{"compound": "B1 LiH", "system": "under uniaxial strain of -1% in the [111] direction", "lab value": "unstrained LiH (Fm-3m): highest zone-centre phonon 592.4 cm⁻¹", "method": "DFT (LDA)", "remark": "without LO-TO splitting", "top optical phonon [cm⁻¹]": 664}
{"compound": "GaAl4P2Sb3", "space_group": "R3m", "system": "-0.75% biaxial strain in the (10-10) plane", "method": "DFT-PBEsol", "volume [Å³ per atom]": 25.2}
{"compound": "CuAu-ordered Ga2PAs", "space_group": "P-4m2", "system": "-2% biaxial strain in the (001) plane", "method": "DFT-PBE", "energy relative to the unstrained cell [meV/atom]": 7.014, "mean in-plane stress, positive in tension [GPa]": -2.543}
{"compound": "TiHf2TaO8", "space_group": "Pmmm, #47", "method": "DFT-PBE", "remark": "doubtful: it includes the strain energy of another functional's geometry", "energy of formation [eV per atom]": -3.19}
{"compound": "TiSiO4", "space_group": "Cmmm, #65", "method": "HSE03", "computed band gap [eV]": 2.40}
{"compound": "VWCrN3", "space_group": "P3m1", "system": "on the lattice of TaWCrN3", "method": "DFT-r2SCAN", "net moment [μB per atom]": 0.66}
{"compound": "CaMgTe2", "space_group": "P3m1, #156", "system": "(0001) plane strained biaxially by +2.4%", "method": "DFT-PBEsol", "strain normal to the (0001) plane [%]": -3.351}
{"compound": "Pb3Ge5", "space_group": "Pm", "method": "DFT-PBEsol", "volume [Å³ per atom]": 28.0}
{"compound": "Sc3In2Al3N8", "space_group": "Cm, #8", "system": "Cm configuration, 67% heteroatomic pairs", "method": "DFT-PBEsol", "energy of formation [eV per atom]": -1.09}
{"compound": "diamond-cubic Ge", "space_group": "Fd-3m, #227", "lab value": "microindentation hardness 800 kgf/mm² (single crystal), longitudinal speed of sound 5.18 km/s (293 K), transverse speed of sound 3.2 km/s (cubic), Debye temperature 374 K (pure)", "method": "DFT-PBEsol", "Vickers hardness (empirical estimate) [GPa]": 7.015, "longitudinal speed of sound in a polycrystal [km/s]": 4.979, "transverse speed of sound in a polycrystal [km/s]": 2.976, "elastic Debye temperature [K]": 344.8}
{"compound": "GePb3C3Sn", "space_group": "Pm", "method": "DFT-PBEsol", "energy of formation [eV per atom]": 1.18}
{"compound": "LuTaO4", "space_group": "P-4m2, #115", "method": "DFT-PBEsol", "energy of formation [eV per atom]": -3.15}
{"compound": "MnFeAs", "space_group": "P4/nmm", "system": "-1.5% uniaxial strain along [110]", "method": "DFT-PBE", "net moment [μB per atom]": 0.00}
{"compound": "HfTi7Si7Ge", "space_group": "Pm", "system": "at 3 GPa", "method": "DFT-r2SCAN", "lattice constant a [Å]": 6.538, "lattice constant b [Å]": 3.642, "lattice constant c [Å]": 10.02, "density [g/cm³]": 5.447, "mean distance to the nearest neighbour [Å]": 2.483, "shortest distance from Hf to its first shell of neighbours [Å]": 2.622}
{"compound": "MgIn2O4", "space_group": "I4/mmm", "method": "DFT-r2SCAN", "energy of formation [eV per atom]": -1.74}
{"compound": "NbRu2Mo", "space_group": "P4mm, #99", "method": "DFT-PBEsol", "volume [Å³ per atom]": 15.2}